{"compound": "rock-salt SrTe", "space_group": "Fm-3m", "method": "diffusion Monte Carlo on cohesion (with LDA's fixed nodes, against r2SCAN+rVV10)", "ΔE_coh (DMC − DFT) [eV per atom]": -0.18}
{"compound": "AlHNaP", "space_group": "P3m1", "method": "diffusion Monte Carlo on cohesion (with LDA's fixed nodes, against r2SCAN)", "ΔE_coh (DMC − DFT) [eV per atom]": -0.01}
{"compound": "Fe3Sn2(10-11) surface", "space_group": "R-3m", "method": "GGA-PBEsol", "surface formation energy [J/m²]": 1.32}
{"compound": "In3GaBi4", "space_group": "P-43m", "method": "r2SCAN+rVV10", "compression modulus [GPa]": 23}
{"compound": "GaMn2", "space_group": "I4/mmm", "method": "PBEsol+DMFT at 600 K with a fixed double counting, paramagnetic", "DMFT spectral gap in the paramagnetic state [eV]": 0.0, "maximum instantaneous local moment along a single axis (DMFT) [Bohr magnetons]": 3.47, "DMFT local moment m_loc on long timescales [Bohr magnetons]": 3.25, "expt.": "GaMn2 (tetragonal DO22, I4/mmm): band gap = 0 eV (a metal, no gap)"}
{"compound": "Li2CdGeSe4", "space_group": "I-4", "method": "HSE", "calculated minimum direct band gap [eV]": 2.80, "calculated SOC-corrected band gap [eV]": 2.67, "expt.": "Li2CdGeSe4 (Pna21): band gap = 2.5 eV (powder, diffuse reflectance)"}
{"compound": "CaFe3O12Ti4", "space_group": "Im-3", "method": "r2SCAN+U", "compression modulus [GPa]": 217}
{"compound": "Mn2NiS4", "space_group": "Fd-3m", "method": "r²SCAN", "average voltage vs. Li down to 0.05 V [V]": 1.62, "capacity for lithium uptake on discharge to 0.05 V [mAh/g]": 722, "ΔV/V (Li half-cell, discharged to 0.05 V) [%]": 90}
{"compound": "Ba4SrO5", "space_group": "I4/m", "method": "diffusion Monte Carlo on cohesion (with LDA's fixed nodes, against r2SCAN)", "ΔE_coh (DMC − DFT) [eV per atom]": -0.06}
{"compound": "ordered Hf0.875Zr0.125O2", "space_group": "P1", "method": "HSE", "ρ_calc [g/cc]": 9.91, "formation energy ΔEcp relative to the most competing phases [meV/atom]": 24}
{"compound": "CdAs2", "space_group": "I4122", "method": "a photovoltaic cell's simulation (drift-diffusion, with HSE06's gap and AMSET on r2SCAN's bands)", "PCE under the lamp [%]": 1.44, "FF (lamp illumination) [%]": 38, "Isc per watt of incident lamp light [mA/W]": 391, "Voc under lamp light [V]": 0.10}
{"compound": "O3-NaO2Sc", "space_group": "R-3m", "method": "r²SCAN", "average volume per atom [A^3/atom]": 11.6, "expt.": "volume = 11.77 Å³/atom (diffraction)"}
{"compound": "C14 Laves phase Fe2Ta", "method": "r²SCAN", "highest magnetic moment on any atom [Bohr magnetons]": 2.55, "saturation magnetization [T]": 1.24, "magnitude of the spin polarisation P at the Fermi energy [%]": 36, "ferromagnetic stabilization energy relative to the lowest competing magnetic order [meV per magnetic atom]": 43}
{"compound": "Fe2O5Sr3", "space_group": "Immm", "method": "HSE", "calculated electronic band gap [eV]": 2.07}
{"compound": "Hf3Ni7", "space_group": "P-1", "method": "r²SCAN", "magnetic moment [μ_B/atom]": 0.00}
{"compound": "HgO4Y2", "space_group": "C2/m", "method": "HSE", "calculated electronic band gap [eV]": 3.72}
{"compound": "BKLi2O3", "space_group": "Pnma", "method": "r²SCAN", "calculated electronic band gap [eV]": 4.91}
{"compound": "Ga4GeS4(111) surface", "space_group": "Pa-3", "method": "r²SCAN", "E_vac − E_VBM [eV]": 6.03}
{"compound": "CuPr4S3", "space_group": "I4/mmm", "method": "r²SCAN", "remark": "4f moments left out", "magnetic moment [μ_B/atom]": 0.00}
{"compound": "H4MgSr", "space_group": "Cmc2_1", "method": "HSE", "calculated electronic band gap [eV]": 3.70}
{"compound": "Co3Ga3Ge", "space_group": "R-3m", "method": "OFR2", "magnetic moment [μ_B/atom]": 0.20}
{"compound": "ScV2O6", "space_group": "Cm", "method": "r2SCAN+U", "magnetic moment [μ_B/atom]": 0.00}
{"compound": "perovskite GeMnO3(120) surface", "method": "r²SCAN", "E_vac − E_VBM [eV]": 5.37}
{"compound": "Ta2C", "space_group": "Pbcn", "method": "r²SCAN", "ρ_calc [g/cc]": 15.02, "formation energy ΔEcp relative to the most competing phases [meV/atom]": 51, "atomisation energy per atom [eV per atom]": 8.49, "N(EF) [per eV per atom]": 0.28, "expt.": "Ta2C (hexagonal): density = 15 g/cm³ (theoretical (fully dense)), cohesive energy = 8.58 eV per atom (atomization energy from thermochemical data at 298 K)"}